* cubic SrCaSn in F-43m, #216, (110) face, slab thickness = 13.6 Å: WC conduction band minimum below the vacuum level 2.95 eV
* tetragonal Ir3Ge in I4/mcm, #140, neutral missing germanium atom (V_Ge), 32 atoms per supercell: r2SCAN+D3(BJ)-ATM DOS within ~0.4 eV of EF 0.763 states/eV per atom
* monoclinic WMoS2Se2 in C2/m, #12, freestanding sheet, thickness of 3 layers: r2SCAN+D3(BJ) calculated energy band gap 1.02 eV [experiment: WMoS2Se2 (alloy, P63/mmc): optical gap = 1.74 eV (nanostructure, UV-Vis absorbance)]
* Cd2HgZnTe4 in Pmm2, neutral Cd vacancy, 32-atom cell: DFT-LDA calculated maximum bandgap in the neighbourhood of the Fermi energy 0.306 eV, calculated ε(lowest unoccupied) − ε(highest occupied) 0.000 eV
* Mg2Sc3Ni2, (110)-oriented film, thickness: approx. 11 Å, indexing: ordered cell: HSEsol total magnetic moment per atom 0.12 Bohr magnetons per atom
* tetragonal Ir5Rh4 in I4/mmm, #139: PET-MAD-S 1.6 (machine-learned potential) c44 204.9 GPa, νH 0.236, vL (polycrystal) 5.314 km/s, polycrystalline shear wave velocity 3.122 km/s, elastic Debye temperature θD 427.3 K
* monoclinic HfGe3Si2N8 in C2/m, #12: GLLB-SC calculated maximum bandgap in the neighbourhood of the Fermi energy 2.334 eV, calculated ε(lowest unoccupied) − ε(highest occupied) 2.334 eV
* monoclinic Nb3WSe8 in Cm, #8, freestanding sheet, 1L: r2SCAN+D3(BJ) E_f -0.79 eV/atom
* hexagonal BaAgSi in P63/mmc, #194, (11-20) face, slab thickness = 6.6 Å: MS0 DOS within ~0.2 eV of EF 0.628 states/eV per atom
* tetragonal gadolinium cuprate in I4/mmm, #139: DFT (PBEsol) DOS within ~0.4 eV of EF 0.174 states/eV per atom, spin polarisation of the electronic states near the Fermi level 33.62 %, largest on-site spin moment 6.844 Bohr magnetons
* orthorhombic SrMgSi in Pnma, #62, (100) face, slab thickness = 15.5 Å: r2SCAN meta-GGA conduction band minimum below the vacuum level 4.13 eV
* monoclinic Sr2ScTaO6 in C2/m, #12, niobium atom occupying a tantalum lattice site (Nb_Ta), sublattice concentration 1/4: r2SCAN meta-GGA ΔE_sub 0.79 eV
* delafossite AgAlO2 in R-3m, H substituting for O, 1 in 14: r2SCAN meta-GGA lattice parameter a 2.884 Å, unit cell dimension c 18.70 Å, average distance from the dopant site to its 4 nearest neighbors 2.140 Å, change in average atomic volume 1.996 %
* orthorhombic Ag3AsSe4 in Pmn21, #31: PET-MAD-S 1.6 (machine-learned potential) polycrystalline shear modulus in the Voigt-Reuss-Hill approximation 11.37 GPa, VRH Young's modulus 31.06 GPa, highest phonon frequency at q = 0 for the cell used in the calculation 263.1 cm-1, νH 0.365, vL (polycrystal) 3.017 km/s, polycrystalline shear wave velocity 1.389 km/s
* TiSnPt2Se8, aluminum atom occupying a platinum lattice site (Al_Pt) (site 1 of 2) in a sheet, sublattice concentration 1/6: HSE06 hybrid DFT WF 6.09 eV
* orthorhombic RhCo2Ni3Al6 in Amm2, #38, palladium atom occupying a cobalt lattice site (Pd_Co) (site 2 of 2), sublattice concentration 1/4: DFT-LDA (remark: doubtful) net spin magnetic moment per cell 0.669 Bohr magnetons
* hexagonal CaAs in P-62m, #189: PET-OMat-S (machine-learned potential) E_f -1.07 eV/atom
* WRu12 in Im-3, Mn substituting for Ru, 1 in 24: DFT (PBEsol) ΔE_sub -0.09 eV
* tetragonal SrRuGe3 in I4mm, #107, (100) face, slab thickness = 6.6 Å: r2SCAN+SOC DOS within ~0.2 eV of EF 0.550 states/eV per atom
* orthorhombic Ti5Ir6Zn in Immm, #71, (001) face, slab thickness = 18.5 Å: HSE12s (remark: doubtful: it includes the strain energy of another functional's geometry) E_surf 2.77 J m⁻²
* tetragonal NbPdGa in I4mm, #107, (110) face, slab thickness = 10.2 Å: r2SCAN meta-GGA DOS within ~0.2 eV of EF 0.567 states/eV per atom
* monoclinic barium metaniobate in C2/m, #12, neutral missing niobium atom (V_Nb), 27 atoms per supercell: r2SCAN meta-GGA mean outward displacement of first-shell atoms from the defect site -0.091 Å, maximum host-atom displacement 1.176 Å
* Y3CuGa2Al3 in P-62m, (10-10) surface, 17.9 Å film: vdW-DF2 DOS within ~0.2 eV of EF 0.433 states/eV per atom
* hexagonal nickel carbide in P6322, #182: DFT-LDA DOS within ~0.4 eV of EF 0.699 states/eV per atom
* Ti4Ni2O in Fd-3m, Cu substituting for Ni, 1 in 8: r2SCAN meta-GGA DOS within ~0.4 eV of EF 0.720 states/eV per atom, spin polarisation of the electronic states near the Fermi level 17.46 %, net spin magnetic moment per cell 11.63 Bohr magnetons, largest on-site spin moment 0.527 Bohr magnetons
* orthorhombic Ag4Al3 in Immm, #71: HISS DOS within ~0.4 eV of EF 0.218 states/eV per atom
* beta-Ge3N4 in P63/m, Fe substituting for Ge, 1 in 18: CAM-B3LYP calculated ε(lowest unoccupied) − ε(highest occupied) 3.983 eV, net spin magnetic moment per cell 4 Bohr magnetons, largest on-site spin moment 3.201 Bohr magnetons
* monoclinic Ta3NbV in C2/m, #12, (010) face, slab thickness = 4.5 Å: HSE06 hybrid DFT (remark: doubtful: it includes the strain energy of another functional's geometry) E_surf 2.48 J m⁻²
* rhombohedral CoCu2Al in R3m, #160: DFT (PBEsol) c12 113.1 GPa, c13 92.08 GPa, c33 301.0 GPa, c44 59.32 GPa, largest on-site spin moment 1.030 Bohr magnetons, νH 0.323
* monoclinic ordered In0.5Al0.5P in Cm, #8: r2SCAN meta-GGA D_calc 3.680 g/cc, mean nearest-neighbour distance 2.428 Å, lattice parameter a 17.54 Å, unit-cell parameter b 4.018 Å, unit cell dimension c 8.042 Å, lattice parameter β (conventional cell) 103.3 degrees
* Mg2Cd2TeS3 in Cm: SOGGA cell volume per atom 25.7 Å³/atom
* cubic BaAuGa in P213, #198, (001) face, slab thickness = 13.8 Å: r2SCAN meta-GGA mean nearest-neighbour distance 2.765 Å, separation of the film's two opposite outermost atomic planes 12.17 Å, smallest interatomic separation 2.493 Å